Calculated properties

Compound & Space group & Case & Method & Remark & Result & measured \\
\hline
NiAgCu2 & P2 & +1.5% biaxial strain in the (001) plane & PBEsol & - & mean atomic volume 13 Å^3/atom & - \\
trigonal ordered Ge0.25Si0.75 & P3m1 & ε_biax = -1% in the (10-10) plane & PBE & - & mean atomic volume 21 Å^3/atom & - \\
SrPbNd4O8 & Amm2 & +3% biaxial strain in the (010) plane, other dimensions held & PBE & doubtful: the reference from which the result counts may be unsound & strain energy Es -1.106 meV per atom & - \\
monoclinic Ge6SeTe5 & Cm & - & LDA & - & bulk modulus K 46 GPa & - \\
trigonal Sr3SiS & P3m1 & - & WC & - & calculated smallest valence-to-conduction band gap at the same k-point 0.686 eV & - \\
ferroelectric LiTaO3 & R3c & R3c before relaxation & revPBE & - & mean atomic volume 11 Å^3/atom & volume = 10.57 Å³/atom (293 K, diffraction) \\
orthorhombic TiSi & Cmmm & - & PBEsol & - & mean atomic volume 14 Å^3/atom & - \\
HfWO4 & Pc & - & PBE & - & formation energy per atom -2.5 eV atom⁻¹ & - \\
Sc5Al2N7 & R-3m & - & PET-MAD-S 1.6 (machine-learned potential) & - & mean atomic volume 10 Å^3/atom & - \\
NiAs2O6 & P-31m & - & PET-OMat-S (machine-learned potential) & - & mean atomic volume 10 Å^3/atom & - \\
orthorhombic ordered Hf0.75Ti0.25N & Cmmm & ε_biax = +2% in the (100) plane & MACE-MPA-0 (machine-learned potential) & - & strain energy Es 12.83 meV per atom; average in-plane stress (tensile positive) 8.922 GPa & - \\
orthorhombic NbW2Mo2Si10 & Fmmm & - & PBEsol & - & lattice constant a 4.540 Å; lattice constant b 7.887 Å; unit cell dimension c 22.68 Å; crystal density 7.633 g/cm^3; mean nearest-neighbour distance 2.608 Å; minimum first-shell distance around Mo 2.599 Å & - \\
orthorhombic ZrSiO4 & Amm2 & - & LDA & doubtful & harmonic mean of the directional hole effective masses 2.264 m_e & - \\
tetragonal NiAg & P4/mmm & - & PET-OMat-S (machine-learned potential) & - & formation energy per atom 0.3 eV atom⁻¹ & - \\
monoclinic Al4B4N7As & Pm & - & r2SCAN+rVV10 & - & density of states within about 0.4 eV of the Fermi energy 0.049 states/eV per atom & - \\
GeTe & P63/mmc & - & LAK & - & bulk modulus K 42 GPa & GeTe (R3m): bulk modulus = 49.9 GPa \\
hexagonal HfN & P6_3mc & - & RPBE & - & longitudinal acoustic velocity (polycrystalline average) 4.772 km s⁻¹; transverse sound velocity vt of the polycrystalline aggregate 2.069 km s⁻¹; Debye temperature ΘD from the average sound velocity 281.3 K & HfN (B1, Fm-3m): Debye temperature = 421 K (calorimetric, computed per mole of metal atoms only, low-temperature specific heat) \\
rhombohedral ordered In0.5Al1.5O3 & R32 & ε_biax = +1% in the (0001) plane & PBEsol & - & mean atomic volume 10 Å^3/atom & - \\
SrCaGaNbO6 & I-4 & - & PBEsol & doubtful & harmonic mean of the directional hole effective masses 2.020 m_e & - \\
tetragonal CuSnP2 & I-42d & - & optB86b-vdW & doubtful: it includes the strain energy of another functional's geometry & formation energy per atom 0.0 eV atom⁻¹ & - \\
ScGe3B3 & R3m & - & PET-OMat-S (machine-learned potential) & - & G_VRH 20.59 GPa; modulus of elasticity (Hill average) 57.25 GPa; C11 126.2 GPa; C12 79.08 GPa; C13 39.69 GPa; C33 220.1 GPa & - \\
orthorhombic ordered Ge0.25Si0.75O2 & Cmmm & shear strain of +3.38% between the [010] and [001] directions & PBEsol & - & mean nearest-neighbour distance 1.770 Å; minimum first-shell distance around Ge 1.860 Å; maximum first-shell Ge–neighbour separation r_max 1.899 Å & - \\
cubic Lu2CoTiO6 & Fm-3m & - & PBEsol & - & mean atomic volume 11 Å^3/atom & - \\
YAlO3 & R32 & - & PBE & - & me* 0.51 m_e & - \\
tetragonal SrTiO3 & P4mm & - & PBEsol & without LO-TO splitting & highest-frequency Γ mode without LO–TO splitting 544 cm^-1 & SrTiO3 (cubic perovskite, Pm-3m): highest zone-centre phonon = 546 cm⁻¹ (earlier experimental reports) \\
ZnIn2S4 & P63mc & -2% uniaxial strain along [1-100] & optB88-vdW & - & mean atomic volume 24 Å^3/atom & unstrained ZnIn2S4 (P63mc): volume = 22.63 Å³/atom (diffraction) \\
rhombohedral Na2SbNO6 & R32 & - & PBEsol & - & formation energy per atom -1.0 eV atom⁻¹ & - \\
triclinic SrV2P4O14 & P-1 & uniaxial strain ε = +1.5% along [010] & PBEsol & - & lattice constant a 4.803 Å; lattice constant b 7.230 Å; unit cell dimension c 7.764 Å; crystal density 3.473 g/cm^3; mean nearest-neighbour distance 1.618 Å; minimum first-shell distance around V 1.929 Å & - \\
rhombohedral CdSnO3 & R32 & - & PBE & doubtful & harmonic mean of the directional hole effective masses 1.784 m_e & - \\
cubic SrZrO3 & Pm-3m & - & RPBE & - & G_VRH 86.70 GPa; modulus of elasticity (Hill average) 215.6 GPa; C11 283.7 GPa; C12 68.25 GPa; C44 74.96 GPa & SrZrO3 (perovskite, Pnma): Young's modulus = 170 GPa \\
LiAgGa2Si2 & P-3m1 & at 6 GPa & PBE+SOC & - & density of states within about 0.2 eV of the Fermi energy 0.229 states/eV per atom & - \\
CdCl2-type CoCl2 & R-3m & uniaxial strain ε = -1.6% along [11-20] & rVV10 & without LO-TO splitting & highest-frequency Γ mode without LO–TO splitting 249 cm^-1 & - \\